{"formula": "UAsTe", "sg": "P4/nmm", "case": "+1.5% biaxial strain in the (001) plane", "measured": "unstrained UAsTe (I4/mmm): ordered moment 1.29 μB (for U, neutron diffraction)", "xc": "DFT (PBEsol)", "density of states N(E) averaged over approximately EF ± 0.2 eV [states/eV per atom]": 2.729, "degree of spin polarisation around EF [%]": 87.67, "maximum local spin moment [μ_B]": 1.986, "E_strained − E_unstrained [meV atom⁻¹]": 4.379, "direction-averaged in-plane stress σip (positive for tension) [GPa]": 1.638}
{"formula": "YFeCd5", "sg": "P4/mmm", "xc": "DFT (PBEsol)", "remark": "not the ground state", "V/N [Å³/atom]": 21.4}
{"formula": "Ca₂VO₃", "sg": "Immm", "xc": "DFT (PBEsol)", "magnetization M [μB/atom]": 0.00}
{"formula": "lead metastannate", "sg": "I4/mcm", "case": "+0.75% biaxial strain in the (001) plane", "measured": "unstrained PbSnO3 (Fd-3m): band gap 2.8 eV (powder, UV-vis diffuse reflectance)", "xc": "LAK", "calculated electronic band gap [eV]": 2.61}
{"formula": "K₂CdSi", "sg": "Cmcm", "xc": "DFT (PBEsol)", "lowest optical phonon frequency at Γ (imaginary shown as negative) [cm-1]": 55.55}
{"formula": "Hf₃ZrCN₂", "sg": "R3m", "case": "+3% uniaxial strain along [11-20]", "xc": "DFT-LDA", "density of states N(E) averaged over approximately EF ± 0.2 eV [states/eV per atom]": 0.438}
{"formula": "PbZn4SSe4", "sg": "I-4m2", "xc": "r2SCAN meta-GGA", "calculated electronic band gap [eV]": 1.26}
{"formula": "LaIrSn₂", "sg": "Cmcm", "case": "on the lattice of LaIrGa2", "xc": "optB88-vdW", "density of states N(E) averaged over approximately EF ± 0.2 eV [states/eV per atom]": 0.409}
{"formula": "monoclinic yttrium(III) oxide", "case": "at 10 GPa", "xc": "DFT-LDA", "conduction-band effective mass [m₀]": 1.13}
{"formula": "TeO2", "sg": "C2/c", "case": "+4.5% shear strain between [100] and [010]", "xc": "r2SCAN+rVV10", "conduction-band effective mass [m₀]": 0.46}
{"formula": "La3NbO7", "sg": "Pnma", "case": "+2.4% biaxial strain in the (100) plane, other dimensions held", "xc": "r2SCAN meta-GGA", "remark": "without LO-TO splitting", "highest phonon wavenumber at q = 0 (without LO–TO splitting) [cm-1]": 820}
{"formula": "ZnInGeN₃", "sg": "Cc", "xc": "PBE0", "calculated electronic band gap [eV]": 2.90}
{"formula": "La₂GdAg", "sg": "I4/mmm", "xc": "r2SCAN meta-GGA", "formation energy per atom [eV/atom]": -0.10}
{"formula": "Ge₅SiC₄", "sg": "Cm", "xc": "DFT (PBEsol)", "V/N [Å³/atom]": 14.0}
{"formula": "germanium carbide", "sg": "P-4m2", "xc": "SCAN+rVV10", "V/N [Å³/atom]": 12.4}
{"formula": "MgPbSn2Te4", "sg": "Imma", "case": "Imma order with 62% unlike pairs", "xc": "GAM", "formation energy per atom [eV/atom]": -0.20}